First-principles data

When delta-titanium nitride is calculated with GGA-PBE, the bulk elastic modulus is 278 GPa. Experiment gives TiN (Fm-3m) a bulk modulus of 277 GPa.
When ordered Cd₀.₅Zn₀.₅S (P3m1) (+0.5% isotropic strain within the (0001) plane) is calculated with DFT-LDA, the electron effective mass is 0.14 m_0.
When Ca₄Nb₂O₉ (P-3m1) is calculated with r²SCAN, the electron effective mass is 0.87 m_0.
We ran r²SCAN on LuGa₂AlO₆ (R3) and found that its hole conductivity effective mass (directional harmonic mean) is 2.065 m_0.
When L10 NiFe (initial symmetry P4/mmm) is calculated with MACE-MPA-0 (machine-learned potential), the enthalpy of formation is -0.1 eV/atom.
We ran GGA-PBE on Au₄AgPdSn₆ (P3m1) (remark: doubtful: it includes the strain energy of another functional's geometry) and found that its enthalpy of formation is -0.1 eV/atom.
We ran r2SCAN+rVV10 on ordered AlAs₀.₅Sb₀.₅ (R3m) (+2% isotropic strain within the (11-20) plane) and found that its strain energy E_s is 8.609 meV/atom and its average in-plane stress (σ_xx + σ_yy)/2 (tensile > 0) is 2.647 GPa.
When ordered InAs₀.₇₅Sb₀.₂₅ (Cm) (+1% isotropic strain within the (001) plane) is calculated with GGA-PBEsol, the strain energy E_s is 1.470 meV/atom and the average in-plane stress (σ_xx + σ_yy)/2 (tensile > 0) is 0.785 GPa.
When IrCu (C2/m) is calculated with GGA-PBEsol, the enthalpy of formation is 0.5 eV/atom.
When zinc-blende ZnS is calculated with GW (G0W0@PBE), the calculated bandgap energy is 3.1 eV. When it is measured, the band gap is 3.54 eV (β, 300 K).
We ran rigid-ion Morse (force field) on Ba4CaO5 (I4/mmm) (-0.8% biaxial strain in the (100) plane) and found that its strain energy E_s is 0.880 meV/atom and its average in-plane stress (σ_xx + σ_yy)/2 (tensile > 0) is -0.917 GPa.
When Mg₂ZrSnO₆ (Fm-3m) is calculated with GGA-PBEsol, the electron effective mass is 0.26 m_0.
When InGa3N3Sb (Pmm2) (-0.8% uniaxial strain along [100]) is calculated with GGA-PBE, the electronic DOS in a window of about ±0.2 eV centered on the Fermi energy is 0.138 states/eV per atom, the strain energy E_s is 0.313 meV/atom and the uniaxial stress (+ tensile, − compressive) is -0.965 GPa.
We ran r²SCAN on InGaAsSb (P3m1) (+0.5% isotropic strain within the (0001) plane) and found that its electronic DOS in a window of about ±0.2 eV centered on the Fermi energy is 0.091 states/eV per atom.
When ScInO₃ (R3c) (-1.5% isotropic strain within the (10-10) plane) is calculated with GGA-PBEsol, the electron effective mass is 0.39 m_0.
When Zr4Sb5P3 (Pm) is calculated with GGA-PBE, the calculated bandgap energy is 0.0 eV.
When BaPbRu₂O₆ (Imm2) is calculated with PW91, the electronic DOS in a window of about ±0.2 eV centered on the Fermi energy is 0.462 states/eV per atom, the spin polarisation of the electronic states near the Fermi level is -9.13 % and the max. atomic spin moment m_s is 1.150 μB.
When Fe₂Si (diiron silicide) (P6₃/mmc) is calculated with DFT-LDA, the max. atomic spin moment m_s is 1.678 μB.
When a free-standing 2D crystal of Hf₂Pt₂Se₃S₅ (in-plane strain: +0.75%, biaxial) is calculated with GGA-PBEsol, the E_vac − E_VBM is 5.7 eV.
When ZrNb5N6 (P-6m2) is calculated with GGA-PBE, the electronic DOS in a window of about ±0.4 eV centered on the Fermi energy is 0.251 states/eV per atom.
When In₂GaSb₃ (I-4m2) is calculated with GGA-PBE, the average volume per atom is 34 Å³/atom.
When CaTiCd₄Sb₄ (P2/m) (+2.4% [010] uniaxial strain, lateral dimensions fixed) is calculated with GGA-PBEsol, the electronic DOS in a window of about ±0.2 eV centered on the Fermi energy is 0.461 states/eV per atom, the spin polarisation of the electronic states near the Fermi level is 70.51 %, the max. atomic spin moment m_s is 1.251 μB, the strain energy E_s is 3.273 meV/atom and the uniaxial stress (+ tensile, − compressive) is 1.872 GPa.
We ran MACE-MPA-0 (machine-learned potential) on La5YO9 (R3) (remark: without LO-TO splitting) and found that its maximum zone-center phonon frequency (no LO-TO splitting) is 488 cm^-1.
When ordered W₀.₂₅Mo₀.₇₅N (C2/m) (uniaxially strained by -1.5% along [010]) is calculated with GGA-PBEsol, the average volume per atom is 10 Å³/atom.
We ran AM05 on Cd₃PbS₄ (Amm2) and found that its enthalpy of formation is -0.5 eV/atom.
When 3C-silicon carbide (F-43m) (+1% isotropic strain within the (001) plane) is calculated with GGA-PBE, the average volume per atom is 11 Å³/atom. When unstrained SiC (F-43m) is measured, the volume is 10.35 Å³/atom (diffraction).
When ZrMn₆Al₃As₃ (P-6m2) (+3% isotropic strain within the (0001) plane) is calculated with SCAN, the magnetic moment per atom is 1.1 μB/atom.
When ordered Mg₀.₇₅Cd₀.₂₅O (Pm-3m) (-1% isotropic strain within the (001) plane) is calculated with GGA-PBEsol, the density ρ is 4.934 g/cm3, the mean NN distance is 2.176 angstrom, the minimum first-shell coordination distance d_min of Cd is 2.176 angstrom, the maximum first-shell bond length around cadmium is 2.216 angstrom and the ε_zz (z normal to the (001) plane) is 0.814 %.
When CsHgBr₃ (Amm2) (at 0.5 GPa) is calculated with PBE+D3 (remark: doubtful), the enthalpy with the Pm-3m phase taken as zero is -0.65 meV/atom.
We ran GGA-PBE on Li₄BN₂Cl (P4/mmm) and found that its calculated bandgap energy is 2.4 eV.
When 4H hexagonal silver (initial symmetry P63/mmc) is calculated with WC, the electronic DOS in a window of about ±0.2 eV centered on the Fermi energy is 0.280 states/eV per atom.
We ran PET-OMat-S (machine-learned potential) on a sheet of As4P3Br3 (-1.2% uniaxial strain along a shortest lattice vector) and found that its strain energy E_s is 0.894 meV/atom and its 2D uniaxial stress σ (positive in tension) is -0.534 N/m.